First-principles data

montroydite (mercury oxide) in #62, +2.25% shear strain between [001] and [100]; HSE06@PBE; calculated lowest direct bandgap: 2.709 eV
Rb2TeO3 in C2/m, -2% biaxial strain in the (010) plane; PET-OMAD-S (machine-learned potential); volume: 22.8 A^3/atom [measured: unstrained Rb2TeO3 (C2/m): volume 22.73 Å³/atom (diffraction)]
GaTe (gallium(II) telluride), 2D sheet, +1% biaxial strain in its plane; r2SCAN+rVV10; direction-averaged hole mass mh (harmonic mean): 1.670 m0
Ta2W3 in #69, +2% uniaxial strain along [100]; PET-OMat-S (machine-learned potential); elastic strain energy: 5.499 meV atom⁻¹; uniaxial stress (tension positive): 5.188 GPa
HgSeTe2Zn2 in #119; PET-OMat-S (machine-learned potential); min. optical phonon freq. at Γ (imag. as negative): 27.84 cm^-1
N7NbZr6 in #166, -1.5% biaxial strain in the (0001) plane; DFT-PBEsol; N(E) within ~0.4 eV of EF: 0.327 states/eV per atom; elastic strain energy: 7.493 meV atom⁻¹; average of the two in-plane principal stresses (tension taken as positive): -7.114 GPa
Cd4HgMg3S8 in #6; DFT (LDA); avg. NN distance at the S site (4 neighbors): 2.475 Å
MgNi2O3 in #164, -3% biaxial strain in the (0001) plane, other dimensions held; DFT-PBEsol; min. optical phonon freq. at Γ (imag. as negative): 179.2 cm^-1